Simulation summary

Task: estimate the DFT-PBE result for InPt2LiF8 (space group I422, no. 97).
Answer: formation energy from the elements -1.71 eV per atom

Task: estimate the DFT (LDA) result for B4N3P (space group R-3m).
Answer: electron band mass 0.67 mₑ

Task: estimate the DFT (r2SCAN) result for Cr3Hf4N7 (space group C2/m, no. 12).
Answer: net magnetic moment μ 0.58 μB per atom

Task: estimate the DFT-PBEsol result for SnZnMn6C2 (space group P4/mmm, no. 123) (uniaxially strained by +3.6% along [100], zero transverse strain).
Answer: DOS within ~0.2 eV of EF 0.925 states/eV per atom, spin polarization around the Fermi energy -32.16 %, largest on-site spin moment 1.842 Bohr magnetons and σ_uniaxial (tensile > 0) 12.43 GPa

Task: estimate the DFT-PBE result for γ-TeO2 (space group P212121, no. 19) (ε_biax = -1.5% in the (001) plane).
Answer: strain-induced change in total energy 1.276 meV/atom and direction-averaged in-plane stress σip (positive for tension) -0.611 GPa

Q: What does DFT (r2SCAN) give for Ti2LaKO6 (space group Amm2, no. 38) (at 4 GPa)?
A: The average volume per atom is 11.7 A^3/atom.

Q: What does TPSS give for Hf2Zr3O10 (space group R-3m)?
A: The electron band mass is 0.88 mₑ.

Task: estimate the DFT-PBE result for ordered W0.375Mo0.625N (space group Cm, no. 8) (ε_biax = +1% in the (001) plane).
Answer: DOS within ~0.4 eV of EF 0.390 states/eV per atom, strain-induced change in total energy 3.116 meV/atom and direction-averaged in-plane stress σip (positive for tension) 4.827 GPa

Q: What does DFT (LDA) give for 10H-ZnS (uniaxial strain ∥ [11-20]: -1.5%)?
A: The calculated E_gap is 1.84 eV.
In experiments on unstrained ZnS (sphalerite, F-43m), the band gap is 3.6 eV.

Task: estimate the DFT (LDA) result for BN (space group P-6m2, no. 187).
Answer: polycrystalline shear modulus in the Voigt-Reuss-Hill approximation 99.10 GPa, VRH-averaged elastic modulus E 242.3 GPa, elastic stiffness constant C11 931.7 GPa, elastic stiffness constant C12 226.5 GPa and elastic stiffness constant C13 0.56 GPa
In the lab, BN (hexagonal, P63/mmc) shows a Young's modulus of 33.9 GPa (ceramic, 296 K, hot-pressed, anisotropic, perpendicular direction). In the lab, BN (zincblende, F-43m) shows a shear modulus of 410 GPa (ceramic, resonance ultrasound spectroscopy with micromechanics correction).

Q: What does DFT (LDA) give for CuAu-ordered Ga0.5Al0.5As (space group P-4m2, no. 115)?
A: The lowest optical phonon frequency at Γ (imaginary shown as negative) is 85.07 cm⁻¹.

Task: estimate the r²SCAN+rVV10 result for HoOs2Ge2 (space group I4/mmm).
Answer: net magnetic moment μ 0.80 μB per atom

Task: estimate the PET-OMat-S (machine-learned potential) result for GaCa4LiAs4 (space group Cm, no. 8) (uniaxial strain ∥ [001]: +2.4%).
Answer: lowest optical phonon frequency at Γ (imaginary shown as negative) 77.26 cm⁻¹

Task: estimate the DFT (r2SCAN) result for GaBAs2 (space group P-4m2, no. 115).
Answer: average volume per atom 18.0 A^3/atom

Task: estimate the PET-MAD-S 1.6 (machine-learned potential) result for Ti3ZrSi8 (space group Cm).
Answer: average volume per atom 14.8 A^3/atom

Task: estimate the TPSS result for BaO (space group P4/nmm, no. 129) (remark: doubtful: it includes the strain energy of another functional's geometry).
Answer: E − E_rocksalt 107.6 meV/atom

Q: What does DFT-PBE give for TiO2 (space group P42/mnm) (on the lattice of GeO2)?
A: The calculated smallest direct gap is 1.917 eV.
Measurements on unstrained TiO2 (rutile, P42/mnm) find a smallest direct gap of 3.2 eV.

Task: estimate the SevenNet-l3i5 (machine-learned potential) result for MnTiCa2O6 (space group P4/mmm, no. 123) (remark: not the ground state).
Answer: lowest optical phonon frequency at Γ (imaginary shown as negative) -107.5 cm⁻¹

Task: estimate the DFT (LDA) result for wurtzite AlAs (space group P63mc).
Answer: average volume per atom 22.4 A^3/atom
When AlAs (F-43m) is measured, the volume is 22.67 Å³/atom (diffraction).

Q: What does rev-vdW-DF2 give for SnSb2Te4 (space group R-3m, no. 166)?
A: The lattice parameter a is 4.366 Å, the cell parameter along the c axis is 41.51 Å, the ρ is 6.344 g/cm^3 and the average nearest-neighbor distance ⟨dNN⟩ is 3.084 Å.
In the lab, SnSb2Te4 (R-3m) shows a = 4.298, c = 41.57 Å (X-ray diffraction) and a density of 6.493 g/cm³ (trigonal, calculated from lattice parameters).

Q: What does DFT-PBE give for YbCrMnBi2 (space group P3m1) (+2% biaxial strain in the (0001) plane)?
A: The lattice parameter a is 4.522 Å, the cell parameter along the c axis is 7.696 Å, the ρ is 8.505 g/cm^3, the average nearest-neighbor distance ⟨dNN⟩ is 2.871 Å, the minimum first-shell distance around Bi is 2.785 Å and the maximum distance from Bi to its first-shell neighbors is 2.844 Å.

Q: What does DFT-PBE give for ordered Zr0.5Ti0.5S2 (space group P21, no. 4)?
A: The formation energy from the elements is -1.30 eV per atom.

Task: estimate the PBE+D3(BJ) result for NbScAs2Cl2 (space group P-6m2, no. 187).
Answer: DOS within ~0.2 eV of EF 0.648 states/eV per atom

Task: estimate the PET-OMat-S (machine-learned potential) result for FeMgO3 (space group R-3, no. 148) (uniaxial strain ∥ [0001]: +2%).
Answer: average volume per atom 10.5 A^3/atom